Formula; Symmetry; Case; experiment; Method; Remark; Result
cubic LiMgPtSn; F-43m; -; volume 16.36 Å³/atom (diffraction); r2SCAN+rVV10; -; atomic volume 16.5 A^3/atom
orthorhombic Sr2ZnGeSi2; Pmm2; -; -; r2SCAN+rVV10; -; magnetic moment per atom 0.00 μB/atom
half-Heusler FeTiTe; -; -; -; PBEsol; -; calculated smallest direct band-gap energy Eg,dir 1.51 eV
orthorhombic Sr2F5; Ibam; (130) surface; -; r2SCAN; -; work function 6.86 eV
dolomite-type BaTi(BO3)2; -; -; -; Meep, on r2SCAN with the gap of HSE06; -; "polarization contrast ratio of the wire grid at a wavelength of 193 nm 14.6 dB; transmittance of the wire-grid polarizer at 193 nm 35 %"
FeCo5; P-3m1; (10-11) surface; -; r2SCAN; -; surface energy 2.74 J/m²
monoclinic Cu2HgGeSeS3; Cm; temperature: 300; -; HSE06; -; c-axis κl at T = 300 K obtained by solving the BTE at the HSE06 level 1.69 W/mK
orthorhombic CoPt3O6; Cmmm; -; -; r2SCAN+U; -; atomic volume 11.2 A^3/atom
tetragonal CaIn2Bi; P4/mmm; (112) surface; -; r2SCAN+rVV10; -; surface energy 0.62 J/m²
cubic Pr12MgNi6; Im-3; (211) surface, non-spin-polarized; -; r2SCAN; -; work function 2.82 eV
Ca4Nb25O40; P2/m; -; -; r2SCAN; -; "density 5.87 g/cm3; decomposition energy ΔEd (compound minus competing phases) 66 meV per atom; cohesive energy per atom 6.72 eV/atom; DOS at the Fermi level 0.13 per eV per atom"
chalcopyrite CuAlS2; -; -; band gap 3.49 eV (chalcopyrite); TASK; -; calculated band gap 2.76 eV
DyAlO3; Pnma; -; -; the Bethe-Salpeter equation for an X-ray absorption spectrum (on r2SCAN's bands); at one of O's 2 sites; BSE-calculated cross-section σ at the first peak of the oxygen K-edge NEXAFS spectrum 1.58 Mb
tetragonal MgCdZn2Te4; I-4; -; -; r2SCAN; -; ΔHf -0.68 eV/atom
rhombohedral In2(CN2)3; R-3c; -; -; r2SCAN+rVV10; -; atomic volume 13.9 A^3/atom
perovskite YVO3; Pnma; -; -; PBE0; -; ΔHf -3.31 eV/atom